{"compound": "PbB2O3F2", "space_group": "P21", "method": "r2SCAN+rVV10", "mean atomic volume [Å³/atom]": 10.0}
{"compound": "FeCoNiO4", "space_group": "Cm", "method": "r2SCAN+U", "net spin moment [μB per atom]": 0.29}
{"compound": "InYCa2S4", "space_group": "Cmmm", "method": "HSEsol", "computed direct band gap [eV]": 1.84, "crystal density [g cm⁻³]": 3.59}
{"compound": "AuLaCsSb", "space_group": "R3m", "method": "r2SCAN+rVV10", "computed band gap Eg [eV]": 1.10}
{"compound": "CaCdZn", "space_group": "P-6m2", "method": "PBEsol", "net spin moment [μB per atom]": 0.00}
{"compound": "Ta2FeSe6", "space_group": "P-31m", "method": "r2SCAN+rVV10", "enthalpy of formation [eV per atom]": -0.71}
{"compound": "gamma-LiFeO2", "space_group": "I41/amd", "method": "PBE+U", "computed direct band gap [eV]": 2.03}
{"compound": "BiInCsSb", "space_group": "Cmmm", "method": "r2SCAN+rVV10", "mean atomic volume [Å³/atom]": 40.5}
{"compound": "VMg2F6", "space_group": "P4_2/mnm", "method": "r2SCAN", "crystal density [g cm⁻³]": 3.47, "energy above the convex hull of competing phases [meV per atom]": 4, "E_coh [eV per atom]": 5.05}
{"compound": "Cu3ZnO6H6Cl2", "space_group": "P-3m1", "method": "r2SCAN+rVV10", "mean atomic volume [Å³/atom]": 10.7, "experiment": "Cu3ZnO6H6Cl2 (R-3m): volume = 10.49 Å³/atom (150 K, diffraction)"}
{"compound": "CoBaO3", "space_group": "C2/c", "system": "double counting: following, kelvin: 600", "method": "PBEsol+DMFT at 600 K", "magnetic-ion share of the DOS at whichever edge of that gap has the smaller share [%]": 0.0}
{"compound": "Rh2MgB2", "space_group": "C2/c", "method": "r2SCAN", "mean atomic volume [Å³/atom]": 14.3}